Crystal & Symmetry & System & measured & Functional & Remark & Calculated bandgap energy [eV] \\
\hline
HgCr2O4 & I41/amd & -1% biaxial strain in the (100) plane & - & evGW0@r2SCAN & - & 1.89 \\
Zr$_2$CrAu & P4/mmm & - & - & r2SCAN & - & 0.00 \\
PbHg5S4Se2 & P3m1 & on the lattice of PbCd5S4Se2 & - & PBE0 & doubtful & 1.05 \\
V$_6$GaN & R$\bar{3}$ & - & - & PBEsol+DMFT & - & 0.00 \\
Ti2Ru7 & Fmmm & +1.5% uniaxial strain along [001], other dimensions held & - & HSE06 & - & 0.00 \\
ZrNi4Sb & F-43m & -1.2% biaxial strain in the (001) plane & - & HSE06 & - & 0.00 \\
Ga$_2$SeTe$_2$ & Imm2 & uniaxial strain ∥ [100]: +2.25% & unstrained Ga2SeTe2 (defect zincblende, vacancies without long-range order, F-43m): band gap 1.27 eV (optical transmission and reflectance) & GLLB-SC & - & 2.00 \\
YZrGe & I4/mmm & - & - & HSE06 & - & 0.00 \\
Ru3RhCo6 & P3m1 & +1.5% uniaxial strain along [1-100] & - & HSEsol & - & 0.00 \\
IrPb$_2$ & Fm$\bar{3}$m & - & - & HSE06 & - & 0.00 \\
MgPb$_3$Se$_2$Te$_2$ & Cmmm & - & - & M06-HF & - & 5.70 \\
ZrCo2Sb2 & P-3m1 & at 6 GPa & - & r2SCAN & - & 0.00 \\
W$_2$N$_3$I$_3$ & Pm & - & - & HSEsol & - & 0.00 \\
Y$_3$Co$_7$Ir$_2$ & R$\bar{3}$m & - & - & HSE06 & - & 0.00 \\
Mg2Fe3Ge & R-3m & - & - & MS0 & - & 0.00 \\
Sc$_2$CS & R$\bar{3}$m & - & - & r2SCAN-L & - & 0.00 \\